First-principles data

Compound, Space group, Case, Functional, Calculated band gap [eV], expt.
ordered Sn₀.₅Si₀.₅, Imm2, -, DFT (r2SCAN), 0.16, -
ordered AgAl₀.₂₅Ga₀.₇₅SeTe, C2, -, DFT (r2SCAN), 0.91, -
tellurium(0001) surface, P3₁21, 4.0 Å film, DFT (LDA), 0.00, "bulk Te (hexagonal, P3121): band gap 0.33 eV"
nickel(111) surface, Fm-3m, 8.1 Å film, LDA (VWN), 0.00, "bulk Ni (Fm-3m): band gap 0 eV (a metal, no gap)"
PtRbCsCl₆, F-43m, -, hybrid DFT (HSE06), 3.37, -
Cu3Au-type Ni₃Mn, -, -, DFT (PBEsol), 0.00, "band gap 0 eV (ordered fcc, metallic, no gap)"
hcp germanium(0001) surface, P6₃/mmc, 10.0 Å film, DFT (r2SCAN), 0.00, -
wurtzite ZnSe, P63mc, -, HSE06@PBE, 2.36, "band gap 2.8 eV (wurtzite, 300 K, direct)"
ordered Ta₁.₅Nb₀.₅CS₂, -, nanosheet, rev-vdW-DF2, 0.00, -
Ga₂Al₃InN₆, Pm, -, HSE06@PBE, 2.99, -
Ta2C, -, "(10-10) film, about 8 Å thick, with Ti for the outermost Ta", DFT (r2SCAN), 0.00, -
ordered Mg₀.₈Zn₀.₁Cd₀.₁O, R-3m, -, hybrid DFT (HSE06), 3.97, -
HgPbTe₂, R3m, "nanosheet, 3 layers", HSE06@PBE, 0.66, -
ordered Ge₀.₈Si₀.₂(001) surface, C2/m, "5.5 Å film, hydrogen-capped", HSE06@PBE, 2.75, "bulk Ge0.8Si0.2 (alloy, Fd-3m): band gap 0.86 eV (single crystal)"
Heusler InCu₂Sc(110) surface, -, 9.1 Å film, DFT (PBE), 0.00, -
Sc₂Ge₂S₅, P-3m1, "nanosheet, 2 layers", hybrid DFT (HSE06), 1.42, -